{"compound": "KLiSnS₂", "space_group": "C2/m, monoclinic", "method": "PET-MAD-S 1.6+D3(BJ) (machine-learned potential)", "compression modulus [GPa]": 19}
{"compound": "La₂SeSCl₂", "space_group": "Pmn2₁, orthorhombic", "method": "HISS+SOC", "effective mass of electrons [m_e]": 0.56}
{"compound": "AgCuCdSnSeS₃", "space_group": "P1, triclinic", "method": "r2SCAN+D3(BJ)-ATM", "volume [Å3/atom]": 23.3}
{"compound": "MgCd₂HgTe₄", "space_group": "P4̄2m, tetragonal", "method": "DFT (r2SCAN)", "formation enthalpy [eV atom⁻¹]": -0.59}
{"compound": "Zn2SnSiP4", "space_group": "I-4", "method": "DFT (PBEsol)", "static dielectric constant κ": 13.6}
{"compound": "YAlSi", "space_group": "I4₁md, tetragonal", "method": "DFT (r2SCAN)", "density of states N(E) averaged over approximately EF ± 0.2 eV [states/eV per atom]": 0.114}
{"compound": "GaSiIO6", "space_group": "P312", "method": "DFT (PBEsol)", "frequency of the lowest Γ-point optical mode (negative values denote imaginary frequencies) [cm⁻¹]": -32.02, "one-third of the trace of the high-frequency dielectric tensor": 6.864, "n_avg (long-wavelength limit, mean over directions)": 2.620, "optical anisotropy Δn (ne − no)": -0.221}
{"compound": "SOCl₂ (sulfurous dichloride)", "space_group": "P2₁/m, monoclinic", "system": "at 4 GPa", "method": "r2SCAN+D3(BJ)", "a-axis length [Å]": 3.884, "lattice constant b [Å]": 9.712, "c-axis lattice parameter [Å]": 4.120, "crystal density [g/cc]": 2.551, "average distance from each atom to its closest neighbor [Å]": 1.771, "shortest bond length from Cl to its first coordination sphere [Å]": 2.104}
{"compound": "zinc-blende BP", "space_group": "F-43m", "experimental value": "volume 11.68 Å³/atom (diffraction)", "method": "DFT (PBEsol)", "volume [Å3/atom]": 11.6}
{"compound": "HfTiTaPd", "space_group": "P4mm", "method": "SevenNet-0 (machine-learned potential)", "remark": "doubtful: it relaxed to a cell whose proportions differ from the given one's by over 8%", "polycrystalline shear modulus in the Voigt-Reuss-Hill approximation [GPa]": 17.99, "VRH-averaged elastic modulus E [GPa]": 52.01, "elastic stiffness constant C11 [GPa]": 177.8, "elastic stiffness constant C12 [GPa]": 146.7, "elastic stiffness constant C13 [GPa]": 152.2, "elastic stiffness constant C33 [GPa]": 172.8}
{"compound": "HfTi₂O₆", "space_group": "C2, monoclinic", "method": "DFT (PBEsol)", "max. Γ phonon freq. (computed cell) [cm⁻¹]": 799.6, "mixing enthalpy with respect to C2/m HfO₂ and C2/m TiO₂ [meV/atom]": 19.43}
{"compound": "Li₂GaRhO₄", "space_group": "P2/m, monoclinic", "method": "DFT (r2SCAN)", "volume [Å3/atom]": 9.1}
{"compound": "TiRuAl₂", "space_group": "F4̄3m, cubic", "method": "DFT (PBEsol)", "volume [Å3/atom]": 14.2}
{"compound": "Zr₄TiMoN₆", "space_group": "P3m1, trigonal", "method": "r2SCAN-L", "density of states N(E) averaged over approximately EF ± 0.4 eV [states/eV per atom]": 0.452}
{"compound": "ordered CdS₀.₆Se₀.₄", "space_group": "I4̄m2, tetragonal", "system": "uniaxial strain ε = -1% along [001]", "method": "hybrid DFT (HSE06)", "calculated minimum direct band gap [eV]": 1.764, "energy relative to the unstrained structure [meV/atom]": 0.233, "σ_uniaxial (tensile > 0) [GPa]": -0.273}
{"compound": "MoP (molybdenum phosphide)", "space_group": "P6̄m2, hexagonal", "system": "(112̄0) plane strained biaxially by -1%", "experimental value": "unstrained MoP (P-6m2): volume 14.35 Å³/atom (diffraction)", "method": "DFT (PBEsol)", "volume [Å3/atom]": 14.0}
{"compound": "Ta4GeC2P", "space_group": "P-6m2", "method": "DFT (PBEsol)", "frequency of the lowest Γ-point optical mode (negative values denote imaginary frequencies) [cm⁻¹]": 89.62, "phonon-induced electrical resistivity parallel to the basal plane at 300 K [micro-ohm cm]": 21.21, "phonon-limited resistivity along the c axis at 300 K [micro-ohm cm]": 20.38, "electron-phonon coupling constant λ": 0.406, "mean free path of electrons at 300 K [nm]": 7.750}
{"compound": "ordered Ga₀.₂₅Al₀.₇₅N", "space_group": "C2/m, monoclinic", "method": "PET-OMat-S (machine-learned potential)", "volume [Å3/atom]": 8.7}
{"compound": "SnPbGe₂Te₆", "space_group": "P312, trigonal", "system": "(0001) plane strained biaxially by +1%", "method": "DFT-LDA", "remark": "without LO-TO splitting", "highest optical phonon frequency at Γ [cm⁻¹]": 270}
{"compound": "Te₂O₃F₂", "space_group": "P1̄, triclinic", "system": "(001) plane strained biaxially by +2%", "method": "r2SCAN+D3(BJ)", "volume [Å3/atom]": 14.9}
{"compound": "Ga₂Al₂PSb₂As", "space_group": "C2, monoclinic", "method": "hybrid DFT (HSE06)", "frequency of the lowest Γ-point optical mode (negative values denote imaginary frequencies) [cm⁻¹]": 77.81}
{"compound": "ZrGaInAl", "space_group": "Pmmm, orthorhombic", "method": "HSE12s", "density of states N(E) averaged over approximately EF ± 0.2 eV [states/eV per atom]": 0.452, "average Fermi velocity [10⁵ m/s]": 6.782}
{"compound": "LiHg2BSe4", "space_group": "I-4", "system": "+3% biaxial strain in the (001) plane, other dimensions held", "method": "optB88-vdW", "energy relative to the unstrained structure [meV/atom]": 12.84, "average in-plane stress (tensile positive) [GPa]": 2.652}
{"compound": "ordered Sn₀.₁Ge₀.₂Si₀.₇", "space_group": "R3m, rhombohedral", "method": "DFT (r2SCAN)", "volume [Å3/atom]": 22.0}